At the r2SCAN level, Sc2CoPt (P4/mmm, no. 123) shows a Vzz(Pt) of -14.6 ×10²¹ V/m² and a η of the EFG at Pt of 0.00.
According to r2SCAN, the 197Au Mössbauer spectrum of AuSc6Se3S2 (C2/m) has an Au quadrupole splitting of 0.43 mm/s, a Vzz(Au) of 3.89 ×10²¹ V/m² and a η of the EFG at Au of 0.45.
According to r2SCAN+rVV10, Sr2CaN (Immm, no. 71) has a magnitude of CQ(Ca) of 9.06 MHz, a frequency of the uppermost Ca NQR line of 1.93 MHz, a Vzz(N) of -0.45 ×10²¹ V/m², a η of the EFG at N of 0.89, a magnitude of CQ(N) of 0.224 MHz and a frequency of the uppermost N NQR line of 0.218 MHz.
At the r2SCAN level, Mn2RhPt (I4/mmm, no. 139) shows a Vzz(Pt) of 8.83 ×10²¹ V/m² and a η of the EFG at Pt of 0.00.
At the HSE06 level, MnOF2 (P21/c, no. 14) shows a calculated bandgap energy of 2.0 eV.
At the r2SCAN level, BeGeAs2 (I-42d, no. 122) shows an rms thermal displacement of Be atoms parallel to c at 298 K of 0.091 angstrom, an rms thermal displacement of Be atoms normal to the c axis at 298 K of 0.092 angstrom, an rms thermal displacement of Ge atoms parallel to c at 298 K of 0.077 angstrom, an rms thermal displacement of Ge atoms normal to the c axis at 298 K of 0.078 angstrom, an rms thermal displacement of As atoms parallel to c at 298 K of 0.077 angstrom and an rms thermal displacement of As atoms normal to the c axis at 298 K of 0.077 angstrom.
At the r2SCAN with HSE06 band edges level, the Cl_O defect in K2CdO2 (Pbcn, no. 60) (in the growth that favours it most) shows an E_form (EF at midgap) of 0.70 eV.
According to r2SCAN, recoil-free γ-ray resonance absorption by gold-197 in Y6Ir5Au (Immm, no. 71) has an Au quadrupole splitting of -0.25 mm/s, a Vzz(Au) of -2.26 ×10²¹ V/m² and a η of the EFG at Au of 0.47.
According to r2SCAN+rVV10, Sr2As (I4/mmm, no. 139) has a cohesive energy of 3.40 eV atom⁻¹.
According to r2SCAN + spin-orbit coupling, Co2Ni5Rh5 (C2/m, no. 12) has a MCA constant of 1.12 MJ/m³, a magnetic anisotropy energy (MAE) of 0.15 meV per magnetic atom, a μ₀H_K of 2.8 T, a dimensionless magnetic hardness (κ) of 1.17 and an upper bound on (BH)_max of 202 kJ/m³.
According to r2SCAN with HSE06 band edges, Cl on O's site in Ba3Lu4O9 (R3) (site 9b at 0.11 0.76 0.47, in the growth that favours it most) (remark: further charges may be stable) has a formation energy at the VBM for charge state +1 of -1.70 eV.
At the r2SCAN level, ZrAuAl (Pnma, no. 62) shows a Vzz(Au) of 12.6 ×10²¹ V/m² and a η of the EFG at Au of 0.27.
At the r2SCAN level, Sr2Pd15Au2 (R-3m) shows a Vzz(Au) of 8.54 ×10²¹ V/m² and a η of the EFG at Au of 0.00.
At the r2SCAN level, Y3AuN (Cmcm) shows a Vzz(Au) of 32.1 ×10²¹ V/m², a η of the EFG at Au of 0.12, a magnitude of CQ(Au) of 425 MHz and a frequency of the uppermost Au NQR line of 213 MHz.
According to r2SCAN, V2O5 (Cc, no. 9) (at 300 K) has a single-grain lattice thermal conductivity κl (a axis, 100 nm grain) of 2.9 W/m-K, a lattice thermal conductivity κL of an individual 100 nm crystallite along the b axis of 1.6 W/m-K and a phonon thermal conductivity in the c direction inside one 100 nm grain of 2.5 W/m-K.
At the r2SCAN + spin-orbit coupling level, Sr2MnSnO6 (Fm-3m, no. 225) shows a MCA constant of -0.0082 MJ/m³ and a magnetic anisotropy energy (MAE) of -0.0062 meV per magnetic atom.
According to r2SCAN, CeAuAl3 (I4mm, no. 107) has a Vzz(Au) of -1.18 ×10²¹ V/m², a η of the EFG at Au of 0.13, a magnitude of CQ(Au) of 15.5 MHz and a frequency of the uppermost Au NQR line of 7.79 MHz.
At the HSE06 + spin-orbit coupling level, LaTeCl (P4/nmm) shows a σa/τ (undoped, 600 K) of 0.00084 ×10¹⁸ per Ω m s, a σa/τ (undoped, 900 K) of 0.028 ×10¹⁸ per Ω m s, an intrinsic electrical conductivity in the c direction divided by the relaxation time at 600 K of 0.00033 ×10¹⁸ per Ω m s and an intrinsic electrical conductivity in the c direction divided by the relaxation time at 900 K of 0.011 ×10¹⁸ per Ω m s.
According to r2SCAN, Ti2RhPtAl2 (P-6m2, no. 187) has a Vzz(Pt) of 22.7 ×10²¹ V/m² and a η of the EFG at Pt of 0.01.
According to r2SCAN, Sr2IrAgN (P4/mmm) has a magnitude of CQ(Ir) of 1058 MHz and a frequency of the uppermost Ir NQR line of 529 MHz.
According to r2SCAN with HSE06 band edges, Pb vacancy in PbUO4 (Pbcm) (remark: further charges may be stable) has a trap level Et − Ev (2+/0) of 0.06 eV.
According to r2SCAN, ScHf2Ir3 (P4/mmm) has a Vzz(Hf) of -2.45 ×10²¹ V/m².
At the optB88-vdW level, Cd2Re2O7 (Fd-3m, no. 227) shows a V/N of 12 Å3/atom. When it is measured, the volume is 12.13 Å³/atom (diffraction).
At the HSE06 level, CB electrons in antiperovskite Sm3TlC shows a 900 K Seebeck coefficient when doped to 1e+18 carriers per cubic centimeter of 22 μV/K, a 900 K Seebeck coefficient when doped to 1e+19 carriers per cubic centimeter of 20 μV/K, a 900 K Seebeck coefficient when doped to 1e+20 carriers per cubic centimeter of -5 μV/K and a 900 K Seebeck coefficient when doped to 1e+21 carriers per cubic centimeter of -96 μV/K.
According to r2SCAN with HSE06 band edges, the Sn_i defect in rutile SnO2 (remark: further charges may be stable) has a trap level Et − Ev (+/0) of 2.81 eV.
According to r2SCAN, the neutral V_Sc defect in CaSc2O4 (Pnma, no. 62) (site 4c at 0.07 0.25 0.39, Sc-rich) has an unrelaxed E_form of 14.97 eV.
According to GW (G0W0 from r2SCAN), TbCuS2 (P21/c, no. 14) (remark: 4f levels left out) has a calculated bandgap energy of 2.3 eV.
According to r2SCAN shifted to the HSE06 gap, Ca5TaN4F2 (Amm2, no. 38) has a calculated onset–gap separation (E_onset − E_gap) of 0.19 eV, a direct-transition absorption onset at α = 10 × 10⁴ cm⁻¹ of 1.57 eV, a coefficient of direct absorption for 589 nm light of 4.3 per μm and a photovoltaic efficiency limit of a 0.5 μm film from direct optical transitions of 25.8 %.
According to r2SCAN + spin-orbit coupling, CrMn2Ni (P4/mmm, no. 123) has a MCA constant of -0.42 MJ/m³ and a magnetic anisotropy energy (MAE) of -0.034 meV per magnetic atom.
According to r2SCAN, Mo5C2 (C2/c, no. 15) has a lowest principal unscreened plasma frequency of 3.25 eV.
At the r2SCAN + spin-orbit coupling level, holes in NbNiB2 (Pnma, no. 62) (remark: The undoped crystal's own electrons and holes change the coefficient by 10 μV/K or more up to 10²¹ per cm³ at 300 K, up to 10²¹ at 600 K and up to 10²¹ at 900 K, and the second set's often at heavier doping and lower temperature too. Those values, of which some even have their sign reversed, hang on the overlap, and on giving electrons and holes the same relaxation time. r2SCAN can close a real gap) shows a 600 K Seebeck coefficient when doped to 1e+18 carriers per cubic centimeter of -3 μV/K, a 600 K Seebeck coefficient when doped to 1e+19 carriers per cubic centimeter of -3 μV/K, a 600 K Seebeck coefficient when doped to 1e+20 carriers per cubic centimeter of -3 μV/K and a 600 K Seebeck coefficient when doped to 1e+21 carriers per cubic centimeter of 2 μV/K.
According to r2SCAN, recoil-free γ-ray resonance absorption by osmium-189 in Pa4OsRh3 (Pmm2, no. 25) has an osmium nuclear quadrupole coupling e²Qq of -20.23 mm/s, a Vzz(Os) of -28.4 ×10²¹ V/m² and a η of the EFG at Os of 0.60.